FeGe2 (I4/mcm), (101) surface
functional: r²SCAN
specific surface energy: 1.04 J/m2

La2Fe2Co15 (R-3m)
functional: r²SCAN
largest local moment: 2.94 μB
magnetic polarization J: 1.41 T
spin polarization ratio at the Fermi energy (absolute value): 58 %
energy by which FM order is favored over the best competing order: 118 meV per magnetic atom

Ti4Ni4Ge7 (I4/mmm), (301) surface, no spin
functional: PBEsol
vacuum work function: 4.63 eV

orthorhombic Fe2Co3Al (#65)
functional: r²SCAN
largest local moment: 3.02 μB
magnetic polarization J: 1.70 T
spin polarization ratio at the Fermi energy (absolute value): 97 %
energy by which FM order is favored over the best competing order: 178 meV per magnetic atom

hexagonal TiMn2 (#194)
functional: r²SCAN
shear modulus of elasticity: 93 GPa
E: 206 GPa
lab value: Young's modulus = 217 GPa (micro-indentation at room temperature)

tetragonal AgHg2GaS4 (#121)
functional: r²SCAN
B0: 63 GPa

MnGe2 (I4/mcm)
functional: r²SCAN
density ρ: 7.28 g/cm³
energy above the convex hull of competing phases: 172 meV per atom
cohesive energy: 3.59 eV/atom
DOS(EF): 0.46 per eV per atom

cubic Y12Ni6Pb (#204)
functional: r²SCAN
B0: 60 GPa

tetragonal AgHg2GaSe4 (#121)
functional: r2SCANh
V/N: 27.0 Å^3/atom

β-Ti3Au (#223)
functional: PBEsol
B0: 153 GPa

orthorhombic TaO(PO4) (#19), nonmagnetic calculation
functional: r2SCAN+U+rVV10
E_f: -2.87 eV/atom

monoclinic Ga2Te3 (#9)
functional: HSE06
calculated minimum direct band gap: 1.51 eV

monoclinic Ag4HgGe2S7 (#9)
functional: r²SCAN
density ρ: 5.24 g/cm³
energy above the convex hull of competing phases: 3 meV per atom
cohesive energy: 3.18 eV/atom
lab value: density = 5.321 g/cm³ (monoclinic, X-ray density)

(100)-oriented cubic Ru2MnAl surface (#225)
functional: r²SCAN
specific surface energy: 2.75 J/m2

Tm3RhO6 (R-3)
functional: HSE06
remark: 4f levels left out
calculated band gap Eg: 3.88 eV

tetragonal MnCuAl2 (#123)
functional: r2SCAN+DMFT at 600 K with a fixed double counting, paramagnetic
Eg (DMFT, paramagnetic): 0.0 eV
largest equal-time local moment ⟨m_z²⟩^(1/2) from dynamical mean-field theory (DMFT): 2.75 μB
largest screened local moment along one axis from paramagnetic DMFT: 2.26 μB